- WC-type NbN [P-6m2], under -0.8% of biaxial strain in the (0001) plane: GGA-PBE cell parameter a 2.936 angstrom, c 2.891 angstrom [experiment: unstrained NbN (WC type, P-6m2): a = 2.95, c = 2.772 Å (N-deficient, NbN0.80-NbN0.90)]
- InGaSe2 [P63mc], 2D sheet, 3 monolayers: HSE06@PBE calculated band-gap energy 1.37 eV
- SnHfGe2 [R3m], (11-20) surface, 17.4 Å film: r²SCAN (remark: doubtful: it includes the strain energy of another functional's geometry) E_surf -0.50 J m-2
- Ni2SbTe2 [P63/mmc]: GGA-PBEsol calculated band-gap energy 0.00 eV
- ZrTe2 [P-3m1]: PBE+D3(BJ) volume per atom 28.1 Å^3/atom
- rutile-type ZrO2 [P42/mnm]: GGA-PBEsol volume per atom 12.7 Å^3/atom [experiment: ZrO2 (P21/c): volume 11.74 Å³/atom (diffraction)]
- MgZnSSe (11-20) surface [P3m1], 8.0 Å thick film: HSE06@PBE calculated band-gap energy 3.63 eV
- Mg4STe3 [P3m1], Sb-on-Te substitution (Sb_Te) (site 2 of 3), 1 of 12 replaced: GGA-PBE cell parameter a 4.444 angstrom, c 14.69 angstrom, ⟨d⟩ from the doped site to its 4 NNs 2.810 angstrom, ΔV_atom/V_atom 0.072 %
- TaNbB2 (010) surface [Amm2], 6.5 Å thick film: GGA-PBEsol N(E) within ~0.2 eV of E_F 0.663 states/eV per atom
- Zr3Al [P63/mmc], (0001) surface, 7.5 Å film: AM05 E_surf 1.98 J m-2
- NiB [Cmcm], neutral H interstitial, 24-atom cell, B-rich: GGA-PBE defect formation energy 1.49 eV
- C49-TiSi2 (001) surface, 7.1 Å thick film: GGA-PBE work function 4.53 eV [experiment: TiSi2 (Fddd): work function 3.95 eV]
- Cd2SSe [P-4m2], neutral Se vacancy, 32-atom cell, from the pure elements: LDA (remark: doubtful: it includes the strain energy of another functional's geometry) defect formation energy 3.84 eV
- Nb3Au2 (001) surface [I4/mmm], 7.6 Å thick film: LDA work function 5.09 eV
- CsCl-type LuAu (110) surface, 14.8 Å thick film: GGA-PBEsol E_surf 1.19 J m-2
- ε-InSe, 2D sheet, 3 monolayers: LDA EA 5.04 eV [experiment: InSe (layered, R3m): electron affinity 4.45 eV (few layers)]
- vacancy-ordered double perovskite Cs2PbCl6 (110) surface, 7.7 Å thick film: GGA-PBEsol (remark: doubtful: it includes the strain energy of another functional's geometry) E_surf 0.08 J m-2
- Sc5AlN6 (10-10) surface [P31m], 5.4 Å thick film: GGA-PBE valence band maximum below the vacuum level 3.02 eV
- rock-salt TiC [Fm-3m], (001) surface, 10.8 Å film: GGA-PBE N(E) within ~0.2 eV of E_F 0.153 states/eV per atom
- GaAlPSb [R3m], (11-20) surface, 6.2 Å film: GGA-PBE valence band maximum below the vacuum level 4.86 eV
- Cu2TeSe [P-6m2], (11-20) surface, 10.1 Å film: LDA (remark: doubtful: it includes the strain energy of another functional's geometry) E_surf 0.59 J m-2
- cristobalite-type BAsO4 (100) surface [I-4], 4.5 Å thick film: HSE06@PBE valence band maximum below the vacuum level 7.73 eV
- PbSn4Te5 [I4/mmm], neutral Sn vacancy (V_Sn) (site 2 of 2), supercell size: 30 atoms: GGA-PBE calculated largest energy gap near the Fermi level 0.349 eV, calculated E_gap (HOMO-LUMO) 0.000 eV
- WMo3SeTe7 [P3m1]: HSE calculated largest energy gap near the Fermi level 0.954 eV, calculated E_gap (HOMO-LUMO) 0.954 eV
- PtO [P42/mmc]: r2SCANh calculated largest energy gap near the Fermi level 0.509 eV, calculated E_gap (HOMO-LUMO) 0.509 eV [experiment: PtO (phase not stated): band gap 1.3 eV (anodic passive film on the metal)]
- Janus PtSSe, Cl-on-S substitution (Cl_S), 1 of 9 replaced: PBE+D3(BJ) substitution energy 0.59 eV
- W2SSe3 [C2/m], 2D sheet, 2 monolayers: rev-vdW-DF2 valence band maximum below the vacuum level 5.03 eV
- CoCu (100) surface [C2/m], 4.1 Å thick film: GGA-PBE work function 4.78 eV
- Hf2Ta2WC5 [Imm2]: RPBE N(E) within ~0.4 eV of E_F 0.293 states/eV per atom
- LaCuOSe (100) surface [P4/nmm], 6.0 Å thick film: r2SCAN+D4 EA 2.11 eV
- Ta3Nb [Fm-3m], neutral Ta-on-Nb antisite, 32-atom cell, Ta-rich: PET-OMat-S (machine-learned potential) defect formation energy -0.02 eV
- Fe3Sn [P63/mmc], Al-on-Sn substitution (Al_Sn), 1 of 6 replaced: r2SCAN+rVV10 N(E) within ~0.4 eV of E_F 0.517 states/eV per atom, near-E_F spin polarization -27.42 %, total magnetization of the cell 44.92 μ_B, highest spin moment of any atom 2.619 μ_B